Simulation summary

Q: What does HSE06 hybrid DFT give for Ga2GeIr4Mg4Si (I4mm)?
A: The V/N is 17.1 Å^3/atom.

Task: estimate the GAM result for NiVO4 (Imma) (-1.2% biaxial strain in the (001) plane).
Answer: density of states within about 0.4 eV of the Fermi energy 0.434 states/eV per atom, degree of spin polarisation around EF -14.85 % and largest atomic spin magnetic moment 0.733 Bohr magnetons

Q: What does PET-OMAD-S (machine-learned potential) give for MoSi2Zr2 (P4/mbm) (+3.6% shear deformation between [110] and [001])?
A: The strain energy per atom is 7.794 meV per atom and the τ is 4.200 GPa.

Task: estimate the DFT-LDA result for BaKP (F-43m) (biaxially strained by +2.4% in the (110) plane, cell otherwise fixed) (remark: doubtful).
Answer: orientationally averaged effective hole mass (harmonic average) 1.166 mₑ

Task: estimate the mTASK result for ordered Rb0.4Na0.6Br (C2/m) (remark: doubtful).
Answer: orientationally averaged effective hole mass (harmonic average) 1.956 mₑ

Q: What does HSEsol give for GaGeMn6 (P4/mmm) (+2% biaxial strain parallel to (100))?
A: The density of states within about 0.2 eV of the Fermi energy is 0.354 states/eV per atom, the degree of spin polarisation around EF is 15.15 % and the largest atomic spin magnetic moment is 4.450 Bohr magnetons.

Task: estimate the PET-OMat-S (machine-learned potential) result for Pt5W (P4/mmm) (at a pressure of 8 GPa).
Answer: V/N 15.2 Å^3/atom

Task: estimate the DFT (PBEsol) result for CsLaNaO6Ru (F-43m).
Answer: density of states within about 0.2 eV of the Fermi energy 0.499 states/eV per atom

Q: What does SevenNet-l3i5 (machine-learned potential) give for Cd2Fe3In (P4/mmm)?
A: The bulk modulus B0 is 136 GPa.

Task: estimate the DFT (PBEsol) result for La2O2Sn (I4/mmm).
Answer: lowest Γ-point phonon frequency excluding acoustic modes (imaginary reported as negative) 68.68 cm-1

Q: What does rev-vdW-DF2 give for CuHfSi2 (P4/nmm) (remark: doubtful: it includes the strain energy of another functional's geometry)?
A: The enthalpy of formation is -0.46 eV per atom.

Q: What does rev-vdW-DF2 give for CrPdSe4 (P2/m) (opposite spins on successive (001) layers)?
A: The D_calc is 6.523 g/cm³ and the mean nearest-neighbor separation is 2.492 Å.

Q: What does HSE06 hybrid DFT give for LaN2O2SiY (P3m1) (in the unit cell of LaYCN2O2)?
A: The calculated energy band gap is 1.87 eV.

Q: What does DFT (PBEsol) give for Be5STe4 (Imm2)?
A: The calculated direct band gap is 1.446 eV.

Task: estimate the DFT-LDA result for In3NbP2Cl2 (Fmm2).
Answer: density of states within about 0.2 eV of the Fermi energy 0.121 states/eV per atom

Q: What does PBEsol+DMFT give for Heusler NbCo2Al (Fm-3m) (-0.5% uniaxial strain along [001])?
A: The largest long-lived d-shell local moment in the paramagnetic state is 0.548 Bohr magnetons, the maximum equal-time d-shell moment is 1.706 Bohr magnetons and the quasiparticle mass renormalisation is 2.001.

Task: estimate the DFT (PBEsol) result for Fe4NbPt2Ta (P4/mmm) (ferromagnetic).
Answer: magnetic moment per atom 0.69 μB per atom

Task: estimate the r2SCAN meta-GGA result for Au5Al3 (Cmmm).
Answer: V/N 16.4 Å^3/atom

Q: What does r2SCAN meta-GGA give for Fe7Pd3 (P3m1) (in the unit cell of Fe7Co3)?
A: The magnetic moment per atom is 2.02 μB per atom.

Q: What does SevenNet-l3i5 (machine-learned potential) give for Al3MnSr (Pm-3m)?
A: The Poisson's ratio (Voigt–Reuss–Hill average) is 0.361, the vL (polycrystal) is 5.471 km s⁻¹, the isotropic aggregate VS is 2.553 km s⁻¹ and the Debye temperature from elastic wave velocities is 310.5 K.

Q: What does HSE06 hybrid DFT give for Ni5SnAs2 (Immm)?
A: The enthalpy of formation is -0.29 eV per atom.

Task: estimate the HSE06 hybrid DFT result for Al7NiRh2Ru4 (C2/m) (at a pressure of 3 GPa).
Answer: density of states within about 0.4 eV of the Fermi energy 0.195 states/eV per atom

Q: What does PBE0 give for C2Ca (I4/mmm) (biaxially strained by -3.6% in the (110) plane, cell otherwise fixed)?
A: The calculated energy band gap is 2.80 eV.

Task: estimate the HSE06+D3 result for beta-acetonitrile (C2H3N).
Answer: lattice constant b 5.199 Å, c-axis lattice parameter 7.742 Å, D_calc 1.128 g/cm³ and mean nearest-neighbor separation 1.112 Å
Measurements on it find a = 6.187, b = 5.282, c = 7.887 Å (206 K, diffraction, on the paper's own axes).